Simulation summary

InGaNAs [P3m1]; PET-OMAD-S+D3(BJ) (machine-learned potential); lowest ω_opt(Γ) (< 0 if imaginary) 24.58 1/cm
LaAl₂ [P6/mmm]; r²SCAN (remark: without LO-TO splitting); top zone-centre optical mode 336 1/cm
TiZrSe₂Te₂, free-standing 2D crystal; PBEsol (remark: doubtful); DOS near E_F (about ±0.2 eV) 0.276 states/eV per atom
ordered IrGe₀.₂₅Si₀.₇₅ [Pm]; r²SCAN (remark: doubtful: it includes the strain energy of another functional's geometry); formation energy from the elements -0.63 eV per atom
As₂SeTe₂, free-standing 2D crystal; BLYP; E_vac − E_VBM 4.63 eV
CoRhAl [Pmmm]; WC; total magnetic moment per atom 0.68 Bohr magnetons per atom
BaCoSi [P2₁/c]; PBE; largest local spin magnetic moment μ_spin 0.000 μB
InGa₂N₃ [Imm2], at 1 GPa; PBEsol; a 3.272 Å; unit-cell parameter b 9.865 Å; cell length c 4.662 Å; D_calc 6.539 g/cm^3; mean nearest-neighbour distance 1.973 Å; mean N-site bond distance (CN = 4) 2.016 Å
KLaTi2O6 [Fm-3m]; PBEsol; D_calc 5.253 g/cm^3; mean nearest-neighbour distance 2.101 Å
antifluorite Na₂S; PET-OMat-S+D3(BJ) (machine-learned potential); V/N 22.3 Å³ per atom; vs observed: volume 23.39 Å³/atom (diffraction)
WMoSe2Te2 [P-6m2]; PBE; hole effective mass m_h* harmonically averaged over directions 0.585 m_0
Sn₂PtS₂Se₄, free-standing 2D crystal, +3.2% biaxial strain in its plane; HSE06@PBE (remark: doubtful); E_vac − E_VBM 6.46 eV
Co₃Ni [P2/m]; WC; total magnetic moment per atom 1.37 Bohr magnetons per atom
Mg3Al2N4 [C2/c], -1.2% uniaxial strain along [100]; LDA (remark: doubtful); hole effective mass m_h* harmonically averaged over directions 0.831 m_0
Ba2InNbO6 [P4/mmm]; HSE06@PBE; theoretical smallest valence-to-conduction band gap at the same k-point 3.428 eV
NbVO₅ [Pnma], +2.4% biaxial strain in the (001) plane; PBEsol; V/N 16.8 Å³ per atom
HfPtS₄ [P2/m], +2% biaxial strain in the (100) plane; optB88-vdW; theoretical smallest valence-to-conduction band gap at the same k-point 0.941 eV
GaAlNP [Cm], -3% biaxial strain in the (010) plane; GW (G0W0 from PBE); theoretical smallest valence-to-conduction band gap at the same k-point 1.153 eV
GdYbAl₂O₆ [P3̄m1]; MACE-MPA-0 (machine-learned potential); elastic constant C44 74.06 GPa
cubic BaF₂; PET-MAD-S 1.6 (machine-learned potential); B_0 61 GPa; vs observed: bulk modulus 58.38 GPa (fluorite, single crystal, 298 K, adiabatic, from single-crystal constants, ultrasonic pulse)
Zr₃GeO₈ [C2/m]; PBE; D_calc 5.365 g/cm^3; mean nearest-neighbour distance 2.004 Å; a 9.528 Å; unit-cell parameter b 6.395 Å; cell length c 4.819 Å; cell angle beta (conventional cell) 90.18 degrees
InGa₂AlO₆ [R3], +1.5% uniaxial strain along [1-100]; PBEsol; V/N 10.2 Å³ per atom
Pb₃SnTe₄ [Cmmm]; GFN1-xTB (tight binding); V/N 28.8 Å³ per atom
LuNbS₆, free-standing 2D crystal, -1.5% uniaxial strain in its plane, at right angles to a shortest lattice vector; PBEsol; work function φ 5.88 eV
CuCd [Pm3̄m]; r²SCAN; V/N 15.7 Å³ per atom
TiTa [R3̄m]; r²SCAN (remark: doubtful: it includes the strain energy of another functional's geometry); energy difference ΔE with respect to the P6̄m2 phase -18.27 meV per atom
Mn2Pd [P-3m1]; SCAN (remark: doubtful); formation energy from the elements 0.43 eV per atom
W₂MoO₉ [Cmmm], +1% biaxial strain in the (010) plane; HSE06@PBE; theoretical E_g 1.81 eV
CdGa₂HfO₆ [P3̄m1]; PBE+D3(BJ); theoretical E_g 1.16 eV
PbHgS₂ [R3̄m], at 4 GPa; LDA; a 3.942 Å; cell length c 18.82 Å; D_calc 9.283 g/cm^3; mean nearest-neighbour distance 2.728 Å; shortest Pb–X distance (X in the first shell) 2.843 Å; longest Pb bond length in the first coordination shell 2.843 Å
PdNi₅Al₆ [C2/m], -0.75% biaxial strain in the (010) plane; SevenNet-l3i5 (machine-learned potential); V/N 12.5 Å³ per atom
MoSn₂S₂Se₄ [P3̄m1]; PBEsol; theoretical E_g 0.00 eV